Calculated properties

PBEsol+DMFT at 600 K with a fixed double counting, paramagnetic run on ZrNi4P2 (space group P42/mnm) finished: charge gap of the paramagnetic DMFT solution = 0.0 eV, m*/m_band (DMFT) = 1.31, DMFT electronic specific heat coefficient per formula unit = 19.5 mJ/(mol K²), largest equal-time local moment ⟨m_z²⟩^(1/2) from dynamical mean-field theory (DMFT) = 1.00 μB, largest PM-state long-lived site magnetic moment along one axis calculated with DMFT = 0.10 μB
PBEsol+DMFT at 600 K with a fixed double counting, paramagnetic run on Fe6CoGe (space group R3m), double counting: fixed, bands: pbesol, kelvin: 600 finished: charge gap of the paramagnetic DMFT solution = 0.0 eV, largest PM-state long-lived site magnetic moment along one axis calculated with DMFT = 2.37 μB, largest equal-time local moment ⟨m_z²⟩^(1/2) from dynamical mean-field theory (DMFT) = 2.64 μB
PBEsol+DMFT at 600 K with a fixed double counting, paramagnetic run on CoAsP (space group P21/c) finished: charge gap of the paramagnetic DMFT solution = 0.4 eV, instantaneous local moment from dynamical mean-field theory = 1.342 μB, local magnetic moment at long times in dynamical mean-field theory = 0.00 μB
PBEsol+DMFT at 600 K with a fixed double counting, paramagnetic run on SrNi2As4 (space group Fddd) finished: charge gap of the paramagnetic DMFT solution = 0.0 eV, m*/m_band (DMFT) = 1.23, DMFT electronic specific heat coefficient per formula unit = 7.9 mJ/(mol K²), largest equal-time local moment ⟨m_z²⟩^(1/2) from dynamical mean-field theory (DMFT) = 0.98 μB, largest PM-state long-lived site magnetic moment along one axis calculated with DMFT = 0.08 μB
r2SCAN+DMFT at 600 K with a fixed double counting, paramagnetic run on HfTiP (space group Pnma) finished: charge gap of the paramagnetic DMFT solution = 0.0 eV, m*/m_band (DMFT) = 1.20, DMFT electronic specific heat coefficient per formula unit = 6.7 mJ/(mol K²), largest equal-time local moment ⟨m_z²⟩^(1/2) from dynamical mean-field theory (DMFT) = 1.62 μB, largest PM-state long-lived site magnetic moment along one axis calculated with DMFT = 0.20 μB
PBEsol+DMFT at 600 K with a fixed double counting, paramagnetic run on Fe7Ni3 (space group C2/m) finished: charge gap of the paramagnetic DMFT solution = 0.0 eV, largest equal-time local moment ⟨m_z²⟩^(1/2) from dynamical mean-field theory (DMFT) = 2.57 μB, largest PM-state long-lived site magnetic moment along one axis calculated with DMFT = 2.22 μB
PBEsol+DMFT at 600 K with a fixed double counting, paramagnetic run on Zr2Ni12P7 (space group P-6) finished: charge gap of the paramagnetic DMFT solution = 0.0 eV, m*/m_band (DMFT) = 1.23, DMFT electronic specific heat coefficient per formula unit = 20.7 mJ/(mol K²), largest equal-time local moment ⟨m_z²⟩^(1/2) from dynamical mean-field theory (DMFT) = 1.00 μB, largest PM-state long-lived site magnetic moment along one axis calculated with DMFT = 0.10 μB
r2SCAN+DMFT at 600 K with a fixed double counting, paramagnetic run on FeNiP (space group P-62m) finished: charge gap of the paramagnetic DMFT solution = 0.0 eV, largest equal-time local moment ⟨m_z²⟩^(1/2) from dynamical mean-field theory (DMFT) = 1.99 μB, largest PM-state long-lived site magnetic moment along one axis calculated with DMFT = 1.07 μB
PBEsol+DMFT at 600 K with a fixed double counting, paramagnetic run on ZrTi2Ge (space group P42/n), double counting: fixed, bands: pbesol, kelvin: 600 finished: charge gap of the paramagnetic DMFT solution = 0.0 eV, m*/m_band (DMFT) = 1.22, DMFT electronic specific heat coefficient per formula unit = 14.6 mJ/(mol K²), largest PM-state long-lived site magnetic moment along one axis calculated with DMFT = 0.29 μB, largest equal-time local moment ⟨m_z²⟩^(1/2) from dynamical mean-field theory (DMFT) = 1.68 μB
PBEsol+DMFT at 600 K with a fixed double counting, paramagnetic run on CuAl2-type FeGe2 finished: charge gap of the paramagnetic DMFT solution = 0.0 eV, m*/m_band (DMFT) = 2.62, DMFT electronic specific heat coefficient per formula unit = 32.7 mJ/(mol K²), largest equal-time local moment ⟨m_z²⟩^(1/2) from dynamical mean-field theory (DMFT) = 1.90 μB, largest PM-state long-lived site magnetic moment along one axis calculated with DMFT = 0.93 μB; vs measured: band gap 0 eV (metallic, no gap)
PBEsol+DMFT at 600 K with a fixed double counting, paramagnetic run on Mn2Fe5Al (space group P4/mmm), double counting: fixed, bands: pbesol, kelvin: 600 finished: charge gap of the paramagnetic DMFT solution = 0.0 eV, largest PM-state long-lived site magnetic moment along one axis calculated with DMFT = 2.77 μB, largest equal-time local moment ⟨m_z²⟩^(1/2) from dynamical mean-field theory (DMFT) = 3.12 μB
r2SCAN+DMFT at 600 K with a fixed double counting, paramagnetic run on MnPdSb6 (space group C2/m) finished: charge gap of the paramagnetic DMFT solution = 0.0 eV, largest equal-time local moment ⟨m_z²⟩^(1/2) from dynamical mean-field theory (DMFT) = 2.92 μB, largest PM-state long-lived site magnetic moment along one axis calculated with DMFT = 2.49 μB